First-principles data

## body-centered cubic vanadium metal, (110) slab, 10.6 Å film
DFT (PBEsol) results
work function φ: 4.86 eV
observed: V (Im-3m): work function 4.12 eV (thermionic)

## hexagonal close-packed lutecium, (0001) slab, 8.0 Å film
DFT (PBEsol) results
work function φ: 3.38 eV
observed: Lu (hcp, P63/mmc): work function 3.3 eV

## B20 nickel monosilicide, (110) slab, 9.5 Å film
DFT (PBEsol) results
work function φ: 4.78 eV
observed: NiSi (Pnma): work function 4.84 eV (approximate value)

## ZrTi4N5 in C2/m, (100) surface, 8.8 Å film
BLYP results
work function φ: 3.24 eV

## NiAl in Pmmn, (001) surface, 15.3 Å film
PW91 results
work function φ: 3.92 eV
observed: NiAl (CsCl structure (B2), Pm-3m): work function 4.81 eV ((110) face, photoemission low-energy cutoff)

## Co2NiSi3Ti3 in Amm2, (110) slab, 5.2 Å film
DFT (PBEsol) results
work function φ: 4.15 eV

## BiSbTe3, neutral Bi on the Te site (next to 2 Bi and 1 Sb) in a sheet, 20-atom cell
DFT (PBEsol) results
remark: doubtful
work function φ: 4.84 eV

## Li2ZnGe in F-43m, (110) surface, 10.8 Å film
DFT (PBEsol) results
work function φ: 3.35 eV